- Li2MgTl (No. 225): r2SCAN+rVV10 shear modulus 22 GPa, Young's modulus 53 GPa
- Rb2MgV2O7 (No. 113): r2SCAN+U density 3.17 g/cm³, energy above competing phases -13 meV/atom
- Sc3VO6 (No. 148): HSE06 calculated least direct gap 2.94 eV
- Ag4Ta7SbF48 (No. 1), (100) surface: r2SCAN+D4 surface energy 0.10 J/m²
- Y16Al15RhO48 (No. 2), (1-10) surface: r2SCAN surface energy 1.67 J/m²
- LaNbO4 (No. 14): r2SCAN shear modulus 46 GPa, Young's modulus 119 GPa
- cubic Laves phase LaIr2: r2SCAN volume 19.0 Å³ per atom [experiment: volume 18.92 Å³/atom (diffraction)]
- ordered BiSbTe1.5Se1.5 (No. 160), neutral antimony monovacancy: r2SCAN+rVV10 change of the net moment by a vacancy 0.00 μB
- Ca4Bi2O (No. 139): r2SCAN electronic permittivity by r2SCAN 8.68
- AcRh2Ga2 (No. 129): r2SCAN net moment 0.00 μB per atom
- BiFeO3 (No. 148): r2SCAN+U bulk modulus 35 GPa [experiment: BiFeO3 (R3c): bulk modulus 100 GPa (powder, synchrotron XRD in a diamond anvil cell at room temperature)]
- Ca2Pd2Ag (No. 71), (001) surface: r2SCAN (remark: on (001), next to Ca and Pd) barrier to splitting adsorbed N2 in r2SCAN 2.86 eV, barrier to splitting gaseous N2 in r2SCAN 2.60 eV, energy of N2's fragments side by side in r2SCAN 1.33 eV, transition-state energy for splitting N2 in r2SCAN 2.598 eV
- Fe7Ga3 (No. 12): r2SCAN largest atomic moment 2.74 μB, magnetisation 1.67 T, size of the spin polarisation at Fermi level 39 %, lead of parallel spins over the best other order 38 meV per magnetic atom
- AgCd2AlTe4 (No. 121), cadmium self-interstitial: r2SCAN+rVV10, against HSE06's band edges defect's donor level, below the conduction-band bottom 0.54 eV, defect's deepest level, from the nearer band edge 0.81 eV
- Ta3AlC (No. 63), (130) surface: r2SCAN surface energy 2.33 J/m²
- BaOs4Sb12 (No. 204), no spin: r2SCAN density 9.43 g/cm³, cohesive energy 4.06 eV/atom, states at Fermi level 0.75 per eV per atom